Computed values

triclinic In₅SnSb₃Te (space group P1, no. 1)
functional: HSE06
atomic volume: 35.6 Å³ per atom

monoclinic CdHgZn₂Se₄ (space group Cm, no. 8), uniaxial [100] strain of +2%
functional: Stillinger-Weber (force field)
lowest zone-center optical phonon frequency (negative if imaginary): 59.99 cm-1

orthorhombic Ti₂TaSi₃ (space group Pmmm, no. 47)
functional: HSE12s
atomic volume: 14.6 Å³ per atom

CaCu5 (space group F-43m)
functional: r²SCAN
ρ(300 K): 16.8 μΩ·cm

K2Li2TiSe4 (space group C222), +0.75% shear strain between [100] and [001]
functional: AM05
strain energy per atom: 0.053 meV/atom
shearing stress (τ): 0.086 GPa

trigonal SnPtS₄ (space group P3̄m1, no. 164), at 0.5 GPa
functional: PBEsol on HSE06 bands + SOC
directionally averaged electron mobility at 300 K: 126.7 cm2/V·s
mobility of electrons within the basal plane at T = 300 K: 138.4 cm2/V·s
electron mobility along the c axis at 300 K: 103.3 cm2/V·s

Ga4Se3S (space group P63mc), +1.2% biaxial strain in the (0001) plane
functional: rVV10
remark: without LO-TO splitting
highest-frequency Γ mode without LO–TO splitting: 299 cm-1
measured: unstrained Ga4Se3S (alloy, P-6m2): highest zone-centre phonon 324.9 cm⁻¹ (300 K, Raman scattering)

cubic SnPo (space group F4̄3m, no. 216)
functional: PBEsol+SOC
atomic volume: 47.1 Å³ per atom

WMoTeS2Se (space group Pm)
functional: rVV10
remark: doubtful: it relaxed to a cell whose proportions differ from the given one's by over 8%
atomic volume: 21.4 Å³ per atom

rhombohedral In₄GaP₃Sb₂ (space group R3m, no. 160), at 8 GPa
functional: MACE-MPA-0 (machine-learned potential)
lowest zone-center optical phonon frequency (negative if imaginary): 20.46 cm-1

Pb2SiGe3 (space group Cm)
functional: PET-MAD-S 1.6 (machine-learned potential)
atomic volume: 28.0 Å³ per atom

tetragonal AgCuCdSiTe₄ (space group I4̄, no. 82), biaxial ε∥ = +2%, (110) plane
functional: r²SCAN
lowest zone-center optical phonon frequency (negative if imaginary): 35.97 cm-1